Calculated properties

- PbHfO₃ (Ima2): DD-RSH-CAM calculated energy gap 3.99 eV [measured: PbHfO3 (perovskite, Pbam): band gap 3.4 eV (optical measurement)]
- Cs₂K₂OBr₂ (I4/mmm), on the lattice of Cs2K2OI2: MS-B86bl calculated energy gap 1.85 eV